DFT results

H2Zn2O3 (P-3m1)
functional: BEEF-vdW
computed Eg (direct): 1.578 eV

BrCuSSr (P4/nmm)
functional: HSE06
E_f: -1.33 eV atom⁻¹

BrI₂Ti (Ama2), +2% uniaxial deformation along [010]
functional: rVV10
remark: doubtful: the k-mesh, or the interpolation on it, may be too coarse
magnetic moment per atom: 0.04 Bohr magnetons per atom

CrSSe (P3m1), lattice fixed to that of VSeS
functional: rev-vdW-DF2
bulk modulus B0: 41 GPa

ordered In₀.₇₅Ga₀.₂₅As₀.₇₅Sb₀.₂₅ (P4/mmm)
functional: r²SCAN
E_f: -0.04 eV atom⁻¹

GeNiRhSi₃ (P2/m)
functional: PBEsol
average volume per atom: 14.5 Å^3/atom

ScV2Si4 (I4/mmm), at 8 GPa
functional: r²SCAN
lattice parameter a: 6.113 Å
lattice parameter c: 4.922 Å
density: 4.680 g/cm³
average nearest-neighbor distance: 2.446 Å
average nearest-neighbor distance at the 9-coordinate Si site: 2.534 Å

As₄O₇S (P1̄), pressure: 3 GPa
functional: rev-vdW-DF2
electron effective mass m*: 1.55 m0

CdMgNSc (R3m)
functional: AM05
N(E) within ~0.4 eV of EF: 0.592 states/eV per atom

half-Heusler GeIrNb
functional: r²SCAN
E_f: -0.73 eV atom⁻¹

Al₂As₂Ga₃InSb₄ (P1), P1 ordering, 36% unlike pairs
functional: r²SCAN
average volume per atom: 27.7 Å^3/atom

Cd₂HgS₂Te (Imm2)
functional: vdW-DF
electron effective mass m*: 0.06 m0

O₄UY (P4/mmm), (001) in-plane biaxial strain of +0.8%
functional: HSE06
remark: doubtful
N(E) within ~0.2 eV of EF: 0.114 states/eV per atom
spin polarisation of the electronic states near the Fermi level: 100 %

Al₃Cu₃Ru (R3m), +2% uniaxial deformation along [112̄0]
functional: r²SCAN
N(E) within ~0.2 eV of EF: 0.504 states/eV per atom
E(ε) − E(0): 1.119 meV/atom
uniaxial tensile stress (negative in compression): 1.596 GPa

SrScS2 (R-3m)
functional: r²SCAN
N(E) within ~0.4 eV of EF: 0.433 states/eV per atom

LaGa2 (P6/mmm), +2% uniaxial strain along [1-100]
functional: r²SCAN
N(E) within ~0.2 eV of EF: 0.458 states/eV per atom
average Fermi velocity: 5.142 10⁵ m/s
E(ε) − E(0): 4.384 meV/atom
uniaxial tensile stress (negative in compression): 2.953 GPa

H₄O₂SSeSi₂ (Pc)
functional: HSE06+D3
electron effective mass m*: 1.20 m0

As₅GaSe₆Te₃ (P3m1)
functional: evGW0@r2SCAN
computed Eg (direct): 0.728 eV

Sr2TeSeV4O16 (C2/m), +1.5% uniaxial strain along [100]
functional: ωB97X
computed bandgap energy: 7.24 eV

ordered Sr₀.₈Ba₀.₂O (I4/m)
functional: r²SCAN
remark: doubtful
directionally averaged hole effective mass (harmonic mean): 0.920 m0

As₃H₄MnNS₆ (R3), (0001) in-plane biaxial strain of +2.25%
functional: PBEsol
average volume per atom: 17.4 Å^3/atom
experiment: unstrained As3H4MnNS6 (R3): volume 17.63 Å³/atom (93 K, diffraction)

AcLaSeTe₃Tl₂ (C2/m), (001) in-plane biaxial strain of -0.5%
functional: PBEsol
electron effective mass m*: 0.65 m0

TaV3O8 (R-3), on the lattice of TaIr3O8
functional: PBEsol
elastic modulus C13: 182.6 GPa
elastic modulus C33: 234.4 GPa
elastic modulus C44: 104.0 GPa
maximum spin magnetic moment on a single atom: 1.197 Bohr magnetons
ν_VRH: 0.330
aggregate compressional wave velocity VP: 7.059 km/s

Zr6Ge2N (P-31m)
functional: WC
N(E) within ~0.2 eV of EF: 0.825 states/eV per atom

Co₈In₃Mn₄Zn (Pm3̄m), (110) in-plane biaxial strain of +1%
functional: r²SCAN
remark: doubtful
average volume per atom: 13.2 Å^3/atom

YMnRh2 (P4/mmm)
functional: PBEsol
E_f: -0.38 eV atom⁻¹

A15 Mo3Ge (Pm-3n), at 3 GPa
functional: r²SCAN
lattice parameter a: 4.922 Å
density: 10.04 g/cm³
average nearest-neighbor distance: 2.533 Å
shortest Ge–X distance (X in the first shell): 2.751 Å
maximum first-shell Ge–neighbour separation r_max: 2.751 Å
change in cell volume: -1.149 %
experiment: Mo3Ge (cubic, Pm-3n) at ambient pressure: a = 4.93 Å, density 9.7 g/cm³

PbSnBi2 (Fm-3m)
functional: r2SCAN+SOC
N(E) within ~0.2 eV of EF: 0.619 states/eV per atom
average Fermi velocity: 9.561 10⁵ m/s

MoTlOCl4 (C2)
functional: r2SCAN+rVV10
E_f: -1.43 eV atom⁻¹

NbMo5W3 (Imm2)
functional: PBEsol
N(E) within ~0.2 eV of EF: 0.472 states/eV per atom

HfNiTi (Pnma)
functional: r2SCAN+rVV10
remark: doubtful: the average over energy may be far from the value at the Fermi level itself, and can even change the other way
N(E) within ~0.4 eV of EF: 0.816 states/eV per atom

Br₂ClTi (Ama2)
functional: LDA+U
magnetic moment per atom: 0.07 Bohr magnetons per atom